YCI, 2D slab, +1.5% in-plane uniaxial strain perpendicular to the shortest lattice vector
functional: LDA
electronic density of states near the Fermi level (within about 0.2 eV): 0.292 states/eV per atom
strain energy E_s: 1.157 meV/atom
uniaxial membrane stress (negative in compression): 1.027 N/m

MoWO6 [Amm2, No. 38], uniaxial strain ∥ [010]: +3%
functional: LDA
remark: doubtful: the result may have an error that comes from the set-up or the analysis
electron effective mass m*: 0.39 m0

Mo3Ti3Hf2N8 [Pm, No. 6], uniaxial strain ∥ [001]: +1.5%
functional: GGA-PBE
volume: 10.6 Å³/atom

PtPd2NiSi2 [P3m1]
functional: PET-OMat-S (machine-learned potential)
G_Hill: 49.35 GPa
aggregate Young's modulus Y (VRH): 133.7 GPa
elastic stiffness c11: 262.9 GPa
elastic stiffness c12: 152.6 GPa
elastic stiffness c13: 129.9 GPa
elastic stiffness c33: 140.8 GPa

CrMo3N4 [C2/m, No. 12], uniaxial strain ∥ [0001]: +1.5%
functional: HSE
largest single-site spin moment (m_max): 2.270 Bohr magnetons

cubic perovskite KNiF3 [Pm-3m], -1.2% uniaxial strain along [110]
functional: GGA-PBE
magnetic moment: 0.00 μB per atom

ZrWC [P3m1]
functional: PET-OMAD-S (machine-learned potential)
bulk modulus: 212 GPa

MgBNi3 [Pm-3m, No. 221], at the lattice parameters of MgCNi3
functional: revTPSS
magnetic moment: 0.00 μB per atom

Ge4SSe3 [P2_1, No. 4], uniaxial strain ∥ [010]: -1.2%
functional: GLLB-SC
computed smallest direct gap: 1.580 eV

AlFe2Mo [I4/mmm, No. 139]
functional: GGA-PBE
volume: 12.7 Å³/atom

V6Cu6B [Fd-3m]
functional: GGA-PBE
ΔE_f: 0.12 eV atom⁻¹

Li [Fm-3m, No. 225]
functional: PET-OMAD-S (machine-learned potential)
G_Hill: 6.42 GPa
aggregate Young's modulus Y (VRH): 16.61 GPa
elastic stiffness c11: 17.18 GPa
elastic stiffness c12: 11.55 GPa
elastic stiffness c44: 11.04 GPa
VRH Poisson's ratio: 0.294
measured: Li (Im-3m): shear modulus 4.24 GPa, Young's modulus 10.7 GPa (298 K, Hill average of elastic constants measured by nanoindentation), Poisson's ratio 0.381 (acoustic pulse-echo)

BaCsI3 [Pnma, No. 62], uniaxial strain ∥ [001]: -0.75%
functional: r²SCAN
longest Ba–neighbour distance in the first coordination sphere: 3.707 Å
mean transverse strain ε_trans: 0.227 %

MoReO6 [P4/mmm, No. 123], uniaxial strain ∥ [100]: -1%
functional: rev-vdW-DF2
electronic density of states near the Fermi level (within about 0.2 eV): 0.155 states/eV per atom

MoW [Cmmm, No. 65], uniaxial strain ∥ [001]: +1.5%
functional: EAM (force field)
remark: without LO-TO splitting
highest optical phonon frequency at Γ: 259 cm^-1

AlInP2 [P-4m2, No. 115]
functional: HSE06@PBE
computed band gap: 2.27 eV
measured: Al0.5In0.5P (alloy, F-43m): smallest direct gap 2.69 eV (film, 5 K)

W3CrC2N2 [Fmm2, No. 42], -1.2% biaxial strain parallel to (001)
functional: r²SCAN
electronic density of states near the Fermi level (within about 0.2 eV): 0.364 states/eV per atom
strain energy E_s: 8.233 meV/atom
mean biaxial stress (tension positive): -11.51 GPa

ScFeLa2O6 [R-3, No. 148], uniaxial strain ∥ [0001]: +1.5%
functional: GGA-PBE
remark: doubtful: the run may have ended in a false, metastable or unconverged electronic or spin state
volume: 12.4 Å³/atom

NbBiSe4 [P-6m2, No. 187], -1.2% biaxial strain parallel to (0001)
functional: PBE+D3(BJ)
volume: 23.7 Å³/atom

TiNbSr2O6 [P4/mmm, No. 123]
functional: GGA-PBEsol
ΔE_f: -3.11 eV atom⁻¹

GeSiN2O [Cm], +1% uniaxial strain along [010]
functional: LDA
electron effective mass m*: 0.59 m0

Co2PCl [P3m1, No. 156]
functional: PET-OMat-S (machine-learned potential)
elastic stiffness c44: 5.44 GPa
VRH Poisson's ratio: 0.407

CuInO [Cmme, No. 67]
functional: GGA-PBEsol
remark: doubtful
electronic density of states near the Fermi level (within about 0.2 eV): 0.111 states/eV per atom

HfTi3CN3 [Amm2, No. 38], +1.5% biaxial strain parallel to (100)
functional: GFN1-xTB (tight binding)
strain energy E_s: 5.592 meV/atom
mean biaxial stress (tension positive): 5.780 GPa

InRhLi2 [F-43m, No. 216], pressure: 5 GPa
functional: r2SCAN+SOC
volume: 14.5 Å³/atom

Pt [Fm-3m]
functional: GGA-PBE
bulk modulus: 246 GPa
measured: bulk modulus 277 GPa (equation of state from compression to 100 GPa)

InMn3Ti3Sb [Amm2, No. 38], +2.4% biaxial strain parallel to (001)
functional: WC
remark: doubtful
computed band gap: 0.00 eV

Hf2CSi [Imm2, No. 44]
functional: WC
electronic density of states near the Fermi level (within about 0.2 eV): 0.731 states/eV per atom
mean carrier speed at the Fermi energy: 3.310 10⁵ m/s

MnCoCTe [Pmn2_1, No. 31]
functional: optB86b-vdW
computed band gap: 0.00 eV

1T-HfSe2 [P-3m1, No. 164]
functional: PBE+D3(BJ)
computed smallest direct gap: 1.379 eV
measured: smallest direct gap 2.02 eV (1T, reflectivity)

ReTi3S8 [P-6m2, No. 187], at the lattice parameters of Mo3ReS8
functional: PBE+D3(BJ)
remark: doubtful
electronic density of states near the Fermi level (within about 0.4 eV): 0.424 states/eV per atom
spin polarisation of the electronic states near the Fermi level: 4.27 %

ZrSnSe4, sheet
functional: GGA-PBE
WF: 5.88 eV